Computed values

r2SCAN meta-GGA predicts that Ti<sub>2</sub>CuAl [P4/mmm, no. 123] (-0.5% (001) biaxial strain) has a cell length a of 2.802 angstrom, a cell parameter along the c axis of 15.29 angstrom, a calculated density of 5.151 g/cm^3, an average nearest-neighbor distance ⟨d<sub>NN</sub>⟩ of 2.728 angstrom, a shortest Cu nearest-neighbour distance of 2.682 angstrom and a d<sub>max</sub> from Cu to its first coordination shell of 2.802 angstrom. MACE-MPA-0 (machine-learned potential) gives Co3S4 [Fd-3m] (+1% biaxial strain in the (001) plane) an E<sub>strained</sub> − E<sub>unstrained</sub> of 1.917 meV/atom and an average in-plane normal stress (+ tensile, − compressive) of 2.106 GPa. GGA-PBE gives ferroelectric lithium metaniobate [R3c, no. 161] a bulk modulus of 103 GPa. In experiments on it, the bulk modulus is 117.38 GPa (trigonal, single crystal, 298 K, Hill average of single-crystal constants, adiabatic, ultrasonic pulse). AM05 predicts that Co4GeSi3 [R3] has a V/N of 11 Å³/atom. optB88-vdW predicts that SnPt<sub>2</sub>Te<sub>6</sub> [P-3m1, no. 164] (-2.4% strain along [0001], no Poisson relaxation) has an average DOS within approximately ±0.2 eV of the Fermi level of 0.477 states/eV per atom, an E<sub>strained</sub> − E<sub>unstrained</sub> of 2.523 meV/atom and a σ<sub>uniaxial</sub> (tensile > 0) of -1.253 GPa. GGA-PBEsol gives Co3Pt2Ni3 [P-4m2] (-2% biaxial strain in the (001) plane) a V/N of 11 Å³/atom. GGA-PBEsol predicts that GeSi5N8 [I-4] (+1.5% biaxial strain in the (100) plane) has an E<sub>strained</sub> − E<sub>unstrained</sub> of 4.744 meV/atom and an average in-plane normal stress (+ tensile, − compressive) of 5.143 GPa. r2SCAN meta-GGA predicts that Li<sub>3</sub>Ni<sub>3</sub>TeO<sub>8</sub> [R-3m, no. 166] (-2.4% (0001) biaxial strain) has a calculated band gap E<sub>g</sub> of 0.0 eV. GFN1-xTB (tight binding) predicts that ordered InP<sub>0.75</sub>As<sub>0.25</sub> [R3m, no. 160] (+3.38% shear deformation between [1-100] and [0001]) has an E<sub>strained</sub> − E<sub>unstrained</sub> of 1.846 meV/atom and a shear stress of 0.661 GPa. PBE+D3(BJ) predicts that Ga<sub>2</sub>NP [P3m1, no. 156] has a V/N of 16 Å³/atom. PET-OMAD-S (machine-learned potential) predicts that ordered Sc<sub>0.6</sub>In<sub>0.4</sub>N [I4/mmm, no. 139] has a V/N of 12 Å³/atom. GW (G0W0@PBE) predicts that GaAl2PAs2 [P3m1] (at 6 GPa) has a calculated band gap E<sub>g</sub> of 1.7 eV. rev-vdW-DF2 predicts that TeMoN<sub>3</sub>F<sub>3</sub> [Cm, no. 8] has a V/N of 22 Å³/atom. GGA-PBE predicts that Li<sub>2</sub>ZnTiH<sub>8</sub> [P-1, no. 2] (remark: doubtful) has a CBM effective mass of 1.53 m_0. GGA-PBEsol gives RuWO5 [P4/mmm] a calculated band gap E<sub>g</sub> of 0.0 eV. r2SCAN meta-GGA gives Mn2Co2N [P4/mmm] (+1% biaxial strain in the (110) plane) a net magnetization of 1.9 μB per atom. SevenNet-0 (machine-learned potential) predicts that Cd2Ge2N3Cl3 [R3] has a formation enthalpy of -0.2 eV per atom. r2SCAN meta-GGA gives NaNbN<sub>2</sub> [R-3m, no. 166] (+1% (0001) biaxial strain) a cell length a of 3.156 angstrom, a cell parameter along the c axis of 16.79 angstrom, a calculated density of 4.951 g/cm^3, an average nearest-neighbor distance ⟨d<sub>NN</sub>⟩ of 2.215 angstrom, a shortest Na nearest-neighbour distance of 2.503 angstrom and a d<sub>max</sub> from Na to its first coordination shell of 2.503 angstrom. In the lab, unstrained NaNbN2 (R-3m) shows a = 3.144, c = 16.942 Å (single crystal, single-crystal diffraction). MACE-MPA-0 (machine-learned potential) gives ScGaMgO<sub>4</sub> [R3m, no. 160] a Voigt–Reuss–Hill shear modulus of 63.46 GPa, an E<sub>VRH</sub> of 167.3 GPa, a C<sub>11</sub> of 241.7 GPa, a C<sub>12</sub> of 124.1 GPa, a C<sub>13</sub> of 104.9 GPa and a C<sub>33</sub> of 229.8 GPa. r2SCAN meta-GGA gives Ag6InSn [Pmm2] (+1% biaxial strain in the (100) plane) a V/N of 19 Å³/atom. GGA-PBEsol gives ordered Na<sub>0.5</sub>Li<sub>0.5</sub>VSe<sub>2</sub> [P2/m, no. 10] (+0.75% uniaxial strain parallel to [001]) an average DOS within approximately ±0.2 eV of the Fermi level of 0.996 states/eV per atom, a degree of spin polarisation around E<sub>F</sub> of 99.45 %, a maximum spin magnetic moment on a single atom of 1.854 μB, an E<sub>strained</sub> − E<sub>unstrained</sub> of 0.190 meV/atom and a σ<sub>uniaxial</sub> (tensile > 0) of 0.500 GPa. r2SCAN+D3(BJ) gives Se<sub>3</sub>Cl<sub>2</sub> [P2<sub>1</sub>/c, no. 14] (+2.4% uniaxial strain parallel to [100]) a calculated band gap E<sub>g</sub> of 1.8 eV. GGA-PBEsol gives LiBiCl<sub>6</sub> [R-3, no. 148] (+1% uniaxial strain parallel to [0001]) a V/N of 24 Å³/atom. GGA-PBEsol predicts that RhAl<sub>5</sub> [R-3c, no. 167] has an average DOS within approximately ±0.4 eV of the Fermi level of 0.438 states/eV per atom. PBE0 gives inverse perovskite Ti<sub>3</sub>AlN a calculated band gap E<sub>g</sub> of 0.0 eV. GGA-PBE gives ordered Zn<sub>0.5</sub>Hg<sub>0.5</sub>S<sub>0.5</sub>Se<sub>0.5</sub> [P3m1, no. 156] (P = 1 GPa) (remark: doubtful: the gap is so narrow that the bands may be inverted) a CBM effective mass of 0.03 m_0. vdW-DF2 predicts that Ga5P3As2 [R3m] (-0.75% biaxial strain in the (0001) plane) has an E<sub>strained</sub> − E<sub>unstrained</sub> of 1.228 meV/atom and an average in-plane normal stress (+ tensile, − compressive) of -1.092 GPa. HSE06+SOC gives CuPt-ordered InGaSb2 [R3m] (-2% uniaxial strain along [11-20]) (remark: doubtful: the gap is so narrow that the bands may be crossed or inverted) a calculated lowest direct band-gap energy E<sub>dir</sub> of 0.125 eV. When unstrained Ga0.5In0.5Sb (alloy, F-43m) is measured, the band gap is 0.34 eV. GGA-PBEsol predicts that Y2Sc3In2N7 [R3m] has a cell length a of 3.297 angstrom, a cell parameter along the c axis of 55.57 angstrom, a calculated density of 6.097 g/cm^3, an average nearest-neighbor distance ⟨d<sub>NN</sub>⟩ of 2.294 angstrom, a shortest In nearest-neighbour distance of 2.325 angstrom and a d<sub>max</sub> from In to its first coordination shell of 2.341 angstrom. GGA-PBEsol gives tetragonal perovskite lead(II) titanate (-0.5% (001) biaxial strain) an ε<sub>∞</sub> (isotropic average) of 6.214, a polarization-averaged long-wavelength refractive index of 2.493 and a birefringence Δn (n<sub>e</sub> − n<sub>o</sub>) of -0.056. Experiment gives unstrained PbTiO3 (P4mm) an electronic permittivity of 7 (300 K) and a refractive index of 2.668 (ceramic, at 633 nm). r2SCAN meta-GGA predicts that Ta2Mo4CN5 [P3m1] (+1% biaxial strain in the (0001) plane) has an average DOS within approximately ±0.4 eV of the Fermi level of 0.387 states/eV per atom. DFT-LDA gives As<sub>2</sub>Se<sub>3</sub> (diarsenic triselenide) [C2/m, no. 12] (+1.5% (100) biaxial strain) a calculated band gap E<sub>g</sub> of 0.3 eV. In experiments on unstrained As2Se3 (amorphous), the optical gap is 1.76 eV (300 K, liquid quenched).